formula  space group  case  functional  remark  result  lab value
Y₃Si₆N₁₁  P4bm, tetragonal  +3% biaxial strain parallel to (001)  HSE06@PBE  -  theoretical electronic band gap 4.23 eV  -
CdHgZn2S4  Cm  -3.6% biaxial strain in the (010) plane, other dimensions held  r²SCAN  -  CBM effective mass 0.17 m0  -
NaCl-type ZnTe  -  -  GGA-PBE  -  DOS at EF 0.570 states/eV per atom; ⟨vF⟩ 5.789 10⁵ m/s; Hill shear modulus 22.13 GPa; polycrystalline Young's modulus (Hill) 58.41 GPa; c11 92.14 GPa; c12 34.88 GPa  ZnTe (F-43m): shear modulus 23.4 GPa, Young's modulus 61.1 GPa
Ge₅SiN₈  I4̄, tetragonal  -1.5% biaxial strain parallel to (100)  HSE06@PBE  -  theoretical lowest direct band-gap energy E_dir 3.875 eV  -
Y₂ScNb  Pmm2, orthorhombic  -  PET-OMat-S (machine-learned potential)  -  volume per atom 25.8 Å³ per atom  -
W₆Ag  Fmmm, orthorhombic  +0.8% biaxial strain parallel to (100)  GGA-PBEsol  -  volume per atom 16.0 Å³ per atom  -
In₅Al₃P₇As  Cm, monoclinic  +3% biaxial strain parallel to (001)  GGA-PBEsol  -  cell parameter a 8.363 Å; unit cell dimension b 8.376 Å; c-axis lattice parameter 11.86 Å; mass density 4.046 g/cc; nearest-neighbor distance averaged over all atoms 2.475 Å; minimum distance from In to its nearest neighbors 2.550 Å  -
FePt₃Co₂  Pmmm, orthorhombic  -  EAM (force field)  without LO-TO splitting  highest optical phonon frequency at Γ 243 1/cm  -
TiO₂  R32, rhombohedral  in the unit cell of SnO₂  LDA  -  theoretical electronic band gap 3.07 eV  unstrained TiO2 (anatase, I41/amd): band gap 3.29 eV
CuPt-type InGaP₂  -  uniaxially strained by +1% along [0001]  PW91  -  hole effective mass (harmonic mean over directions) 0.126 m0; strain energy Es 0.897 meV per atom; uniaxial stress (tension positive) 1.229 GPa  -
In2AlN2Sb  Imm2  -  GGA-PBE  -  density of states within about 0.2 eV of the Fermi energy 0.234 states/eV per atom  -
MgPb₂S₂Se  P3m1, trigonal  -  GGA-PBEsol  -  hole effective mass (harmonic mean over directions) 0.665 m0  -